Simulation summary

We ran r²SCAN+U+rVV10 on trigonal MnFeO2 in P-3m1 and found that its ρ_calc is 5.63 g cm⁻³ and its decomposition energy (negative if stable) is 105 meV/atom.

We ran r²SCAN on SrPd2Sb2 in P4/nmm and found that its ρ_calc is 7.70 g cm⁻³, its decomposition energy (negative if stable) is -26 meV/atom, its cohesive energy per atom is 3.85 eV per atom and its D(EF) is 0.41 per eV per atom.

We ran r²SCAN+U on LiMnPO4 in Pnma and found that its volume per atom is 11 Å^3/atom. When LiMnPO4 (Pnma) is measured, the volume is 10.81 Å³/atom (diffraction).

When tetragonal YMnGe in P4/nmm is calculated with r²SCAN, the ρ_calc is 5.98 g cm⁻³, the decomposition energy (negative if stable) is -48 meV/atom, the cohesive energy per atom is 4.46 eV per atom and the D(EF) is 0.25 per eV per atom.

We ran GGA-PBE on sodalite-type LaB3C3 (non-spin-polarized) and found that its ρ_calc is 5.83 g cm⁻³ and its cohesive energy per atom is 6.74 eV per atom.

We ran r²SCAN on monoclinic PbS in P2_1/m and found that its calculated smallest valence-to-conduction band separation at the same k-point is 1.50 eV. Experimentally, PbS (rocksalt, Fm-3m) has a smallest direct gap of 0.41 eV (300 K).

When tetragonal ordered CaTe0.2Se0.8 in I4/mmm is calculated with vdW-DF-cx, the E_f is -2.0 eV per atom.

When hexagonal VO in P6_3/mmc is calculated with HSE, the calculated energy band gap is 3.4 eV.

We ran HSEsol on rhombohedral ordered Ba0.2Sr0.8O in R-3m and found that its calculated smallest valence-to-conduction band separation at the same k-point is 4.12 eV, its ρ_calc is 5.44 g cm⁻³ and its decomposition energy (negative if stable) is 14 meV/atom.

When Fe2O3 in C2/m (transition: Curie) is calculated with r²SCAN linear response, the linear-response Curie–Weiss temperature ΘCW is -1671 K. As measured, Fe2O3 (hematite, R-3c) has a Curie-Weiss temperature of -2940 K.

We ran r²SCAN+rVV10 on tetragonal Tl2HgTe4 in I-42d (non-spin-polarized) and found that its volume per atom is 39 Å^3/atom.

When tetragonal YCoIn5 in P4/mmm is calculated with GGA-PBE, the E_f is -0.3 eV per atom.